Crystal; Symmetry; System; Functional; Formation energy per atom [eV atom⁻¹]; measured
Cs3InI4; R3m, rhombohedral; spin-unpolarized; r²SCAN+rVV10; -1.5; -
Bi2O3; I4/mmm, tetragonal; -; r²SCAN+rVV10; -1.1; Bi2O3 (P21/c): formation enthalpy -573.9 kJ/mol, or -1.19 eV/atom
BiAsO4; I41/a; -; r²SCAN+D4; -1.5; BiAsO4 (phase not stated): formation enthalpy -795.21 kJ/mol (298.15 K)
Nb5Ga4; P63/mcm, hexagonal; -; DFT-r2SCAN; -0.4; -
LiIn(CO3)2; R-3, rhombohedral; -; DFT-r2SCAN; -1.8; -
MgPtAl; Pnma, orthorhombic; -; DFT-r2SCAN; -0.9; -
hexagonal Nb5Si3; -; -; DFT-r2SCAN; -0.6; Nb5Si3 (I4/mcm): formation enthalpy -516 kJ/mol, or -0.669 eV per atom (give or take 0.025, at 298 K)
Pt2HfAl; P63/mmc; -; r²SCAN+rVV10; -1.2; -
vacancy-ordered double perovskite K2PdCl6; -; -; r²SCAN+rVV10; -1.5; formation enthalpy -1187 kJ/mol (single crystal, 298 K)
PbCuTaS4; I-4, tetragonal; -; r²SCAN+rVV10; -0.7; -
Ba4Sc2Si2O11; R-3m, rhombohedral; -; DFT-r2SCAN; -3.4; -
YBi2O4I; P4/mmm; -; HSE06+D3; -2.0; -
ErVO4; I41/amd; -; DFT-r2SCAN; -3.3; -
AlMo6S8; P1, triclinic; -; DFT-r2SCAN; -0.8; -
Lu2Zr3Pt3; Cmcm, orthorhombic; -; DFT-r2SCAN; -1.0; -
corundum-type Mg4Ta2O9; -; -; DFT-r2SCAN; -3.1; -
GaAlAsI; Cmcm; -; r²SCAN+rVV10; -0.4; -
TlMo6S8; R-3, rhombohedral; -; DFT-r2SCAN; -0.8; -
BaSm2PtO5; P4/mbm, tetragonal; -; DFT-r2SCAN; -2.9; -
NaBa2VO5; Cc, monoclinic; -; DFT-r2SCAN; -2.8; -
Cd4Zn; P-3m1, trigonal; -; r²SCAN+rVV10; 0.1; -
CsScS2; R-3m; -; r²SCAN+rVV10; -2.0; -
TlZrTeSe; P3m1, trigonal; -; r²SCAN+rVV10; -0.9; -
ThTeF2; P21/m, monoclinic; -; r²SCAN+D4; -3.2; -